Calculated properties

Calculations on SnRh3La3Sb2 (Amm2, no. 38) with GGA-PBEsol yield a computed band gap of 0.00 eV.
Calculations on an ultrathin sheet of Re3Se4Cl (P-1, no. 2) (1 layer) with HSE06@PBE yield a computed band gap of 1.82 eV. When bulk Re3Se4Cl (P-1) is measured, the band gap is 1.58 eV (electronic gap, exfoliated multilayer flakes).
Calculations on an ultrathin sheet of platinum disulfide with HSE06@PBE yield a computed band gap of 2.61 eV.
With PW91, we obtain for a (100)-oriented surface of BiInCuZr (P4/nmm, no. 129) (4.2 Å film) a computed band gap of 0.00 eV.
With PBE+D3(BJ), we obtain for a (100)-oriented surface of Bi4AuSn4Cu (C2, no. 5) (6.6 Å film) a computed band gap of 0.00 eV.
With GLLB-SC, we obtain for an ultrathin sheet of Ga6SeS5 a computed band gap of 3.57 eV.
With GGA-PBEsol, we obtain for GaIn2P3 (P3m1, no. 156) a computed band gap of 0.53 eV.
Calculations on an ultrathin sheet of silver nitrite (Imm2, no. 44) (2 layers) with PBE0@PBE yield a computed band gap of 3.24 eV.
With r²SCAN, we obtain for a sheet of Zn2PBr (R3m) (2 layers) a computed band gap of 0.45 eV.
With HSEsol, we obtain for SiGe (Cm, no. 8) a computed band gap of 1.06 eV. When Si0.5Ge0.5 (alloy, amorphous) is measured, the optical gap is 1.43 eV (film, hydrogenated a-Si,Ge:H, about 50 at.% Ge, magnetron sputtered, Tauc plot).
With GLLB-SC, we obtain for a sheet of HgSbSeS2 a computed band gap of 2.11 eV.
With PBE+D3(BJ), we obtain for CdZnSe2 (P3m1) a computed band gap of 0.60 eV. When CdZnSe2 (alloy, F-43m) is measured, the band gap is 2.1 eV (experimental value quoted from Adachi's 2009 compilation).
With RPBE, we obtain for HfTiO4 (P2/c) a computed band gap of 2.85 eV. Measurements on HfTiO4 (orthorhombic, Pbcn) find an optical gap of 3.42 eV (film, annealed, indirect allowed transition, XPS Hf:Ti 0.38:0.62, optical absorption).
Calculations on a (0001)-oriented surface of quartz (silica) (P3121, no. 152) (7.3 Å film) with HSEsol yield a computed band gap of 5.22 eV. In experiments on bulk SiO2 (quartz, P3121), the band gap is 9.0 eV (approximate).
Calculations on Cd3MgSe2Te2 (Pm, no. 6) with GGA-PBEsol yield a computed band gap of 0.46 eV.
Calculations on a (010)-oriented surface of CdAg2 (Immm, no. 71) (8.3 Å film) with GGA-PBEsol yield a computed band gap of 0.00 eV.
With r²SCAN, we obtain for Hg5AgScZr (Amm2, no. 38) a computed band gap of 0.00 eV.
Calculations on AuPt (P-6m2, no. 187) with LDA yield a computed band gap of 0.00 eV. In the lab, Au0.5Pt0.5 (alloy) shows a band gap of 0 eV (metallic, no gap).
With HSE06@PBE, we obtain for a (100)-oriented surface of CsCNS (Pnma, no. 62) (12.3 Å film) a computed band gap of 5.15 eV.
Calculations on a (010)-oriented surface of HgCaF4 (Cmmm, no. 65) (11.1 Å film) with PBE+D3 yield a computed band gap of 2.24 eV.
Calculations on a (001)-oriented surface of tetragonal germanium dioxide (5.8 Å film) with MS2 yield a computed band gap of 2.57 eV. Experiment gives bulk GeO2 (rutile, P42/mnm) a band gap of 4.6 eV (single crystal, spectroscopic ellipsometry).
Calculations on a thin (001)-oriented layer of cadmium oxide (about 7 Å thick) with GGA-PBEsol yield a computed band gap of 0.00 eV.
With GGA-PBEsol, we obtain for the (10-10) surface of wurtzite InAs (P63mc) (3.7 Å film) a computed band gap of 1.36 eV. Experiment gives InAs (wurtzite, P63mc) a band gap of 0.48 eV (nanostructure, 10 K, polarized photocurrent spectroscopy).
With LDA, we obtain for a (11-20)-oriented surface of NbTaC2 (P-6m2, no. 187) (7.4 Å film) a computed band gap of 0.00 eV.
Calculations on Al3GaInAs5 (Imm2, no. 44) with GGA-PBEsol yield a computed band gap of 0.88 eV.
Calculations on Ba2TeSe (P4/mmm, no. 123) with GGA-PBEsol yield a computed band gap of 1.52 eV.
Calculations on lithium indium diselenide (R3m, no. 160) with HSE06@PBE yield a computed band gap of 0.96 eV. In experiments on LiInSe2 (Pna21), the band gap is 2.85 eV.
Calculations on Ga3InCdMgO8 (R3m, no. 160) with GGA-PBEsol yield a computed band gap of 1.90 eV.
With GGA-PBE, we obtain for Nb2AsP (Pc, no. 7) a computed band gap of 0.00 eV.
Calculations on Ge5C3 (P-43m, no. 215) with optB88-vdW yield a computed band gap of 0.00 eV.
Calculations on the (111) surface of pyrite-type MgTe2 (Pa-3) (12.3 Å film) with HSE yield a computed band gap of 1.38 eV.
With HSEsol, we obtain for chalcopyrite copper gallium diselenide a computed band gap of 1.03 eV. In experiments on CuGaSe2 (I-42d), the band gap is 1.6 eV.